According to AM05, CaH$_{2}$ [Fm-3m] has a min. optical phonon freq. at Γ (imag. as negative) of 678.9 cm^-1. At the PBE level, AlCu$_{2}$InO$_{4}$ [C2/m] (uniaxial strain ε = +1% along [100]) shows a mean atomic volume of 12.4 Å³/atom. According to MACE-MPA-0+D3(BJ) (machine-learned potential), Ge$_{3}$N$_{4}$O$_{2}$Si [P1] (uniaxial strain ε = +1.6% along [010]) has a mean atomic volume of 13.5 Å³/atom. At the LDA level, AlFe$_{2}$Mo [I4/mmm] ((001) biaxial strain, ε$_{∥}$ = +2.25%, ε$_{⊥}$ = 0) shows a net spin moment of 0.00 μB/atom. At the PBEsol level, Ge$_{5}$N$_{8}$Si [Pm] (uniaxial strain ε = -0.75% along [001]) (remark: doubtful) shows a hole effective mass (harmonic mean over directions) of 7.070 m₀. According to WC, Cu$_{3}$In [P-3m1] (external pressure of 4 GPa) (remark: doubtful) has a DOS within ~0.2 eV of E$_{F}$ of 0.292 states/eV per atom. At the LDA level, Al$_{3}$Au$_{2}$Co$_{2}$In$_{3}$ [Pm] ((001) in-plane biaxial strain of -1.2%) (remark: doubtful) shows a DOS within ~0.2 eV of E$_{F}$ of 0.352 states/eV per atom. At the PBE+U level, Mn$_{2}$Nb$_{2}$Ni$_{2}$O$_{9}$ [P-3c1] shows an a of 5.298 Å and a unit cell dimension c of 14.19 Å. According to PBE, Ca$_{2}$Cd$_{6}$GeSi [P4mm] (remark: doubtful) has a DOS within ~0.2 eV of E$_{F}$ of 0.354 states/eV per atom. At the revPBE level, TiRu3O8 [Immm] (+1.6% biaxial strain in the (001) plane, other dimensions held) shows a DOS within ~0.4 eV of E$_{F}$ of 0.698 states/eV per atom. According to PBE, AlIn$_{2}$N$_{6}$Y$_{3}$ [P4mm] has an electron effective mass m* of 0.13 m₀. At the PBE+D3 level, orthorhombic Cu$_{2}$GeSe$_{3}$ ((001) biaxial strain, ε$_{∥}$ = -1.5%, ε$_{⊥}$ = 0) shows a calculated energy band gap of 0.00 eV. When unstrained Cu2GeSe3 (Imm2) is measured, the band gap is 0.78 eV (direct). According to HSE06@PBE, GeIn$_{2}$Na$_{2}$S$_{6}$ [Cc] has a calculated energy band gap of 3.36 eV. Measurements on it find a band gap of 3.17 eV (powder, 298 K, UV-vis diffuse reflectance). According to PBEsol, B$_{6}$P [R-3m] ((10-10) in-plane biaxial strain of +1%) (remark: without LO-TO splitting) has a highest-frequency Γ mode without LO–TO splitting of 1037 cm^-1. According to PBE, GaIn$_{3}$Se$_{2}$Te$_{2}$ [F222] ((010) in-plane biaxial strain of -0.75%) has a largest In–ligand distance in the first coordination shell of 3.524 Å and a perpendicular strain ε$_{⊥}$ along the (010) normal of 0.496 %. At the PBEsol level, Hf$_{2}$O$_{10}$Zr$_{3}$ [R-3m] ((0001) in-plane biaxial strain of +2%) shows a mean atomic volume of 10.9 Å³/atom. According to r2SCAN, an atomically thin sheet of MoS$_{6}$TaW (biaxial strain ε$_{∥}$ = -1.2%) has a work function Φ of 5.88 eV. According to revPBE, an atomically thin sheet of SSn has a CBM depth below vacuum of 2.94 eV. According to PBE+U, HfNbTi₂O₈ [Cmm2, orthorhombic] has a net spin moment of 0.09 μB/atom. According to PET-MAD-S 1.6 (machine-learned potential), B19 PdTi [Pmma] (uniaxial strain ε = +4.5% along [010]) has a min. optical phonon freq. at Γ (imag. as negative) of 79.87 cm^-1. According to PBE, cubic Laves phase Co$_{2}$Nb has a mean atomic volume of 12.6 Å³/atom. When it is measured, the volume is 12.95 Å³/atom (diffraction). According to PBEsol, Li2TaSbO6 [R3] has a second-order elastic constant C$_{13}$ of 98.06 GPa, a second-order elastic constant C$_{33}$ of 289.6 GPa, a second-order elastic constant C$_{44}$ of 124.0 GPa, a Voigt-Reuss-Hill Poisson ratio ν$_{VRH}$ of 0.206, a longitudinal sound velocity v$_{l}$ (polycrystalline) of 6.567 km/s and a shear sound speed (polycrystalline) of 3.995 km/s. According to SevenNet-l3i5 (machine-learned potential), chalcopyrite MgN$_{2}$Si has a min. optical phonon freq. at Γ (imag. as negative) of 291.2 cm^-1. According to GFN1-xTB (tight binding), Pb$_{2}$SeTe [Cm] has a mean atomic volume of 28.0 Å³/atom. According to r2SCAN+rVV10, Al$_{4}$NiPt$_{3}$ [R3] (remark: doubtful: it includes the strain energy of another functional's geometry) has a formation energy of -0.99 eV per atom. According to MACE-MPA-0 (machine-learned potential), Ag$_{4}$AuCd$_{2}$Pd [R-3m] has a formation energy of -0.10 eV per atom. At the MACE-MPA-0+D3(BJ) (machine-learned potential) level, CdMgO$_{3}$Zn [P3m1] (remark: without LO-TO splitting) shows a highest-frequency Γ mode without LO–TO splitting of 587 cm^-1. According to vdW-DF-cx, Sr4AlNbO8 [C2/m] (remark: doubtful) has an electron effective mass m* of 1.03 m₀. At the PBE+D3(BJ) level, 1T-TiSe2 [P-3m1] (+3% biaxial strain in the (0001) plane) shows a calculated energy band gap of 0.00 eV. As measured, unstrained TiSe2 (1T, normal state (1x1x1), P-3m1) has a band gap of 0.08 eV (300 K, ARPES). According to PBEsol, N$_{8}$Si$_{3}$Zr$_{3}$ [R3] has a hole effective mass (harmonic mean over directions) of 1.460 m₀, a Hill shear modulus of 72.45 GPa, an aggregate Young's modulus Y (VRH) of 188.7 GPa, a second-order elastic constant C$_{11}$ of 251.1 GPa and a second-order elastic constant C$_{12}$ of 118.2 GPa. According to HSE06@PBE, Br$_{2}$OSr$_{2}$ [Cmmm] has a calculated lowest direct bandgap of 4.950 eV. According to PBEsol, MoNbS$_{6}$V$_{2}$ [R3] ((0001) in-plane biaxial strain of +1.5%) has a mean atomic volume of 16.3 Å³/atom.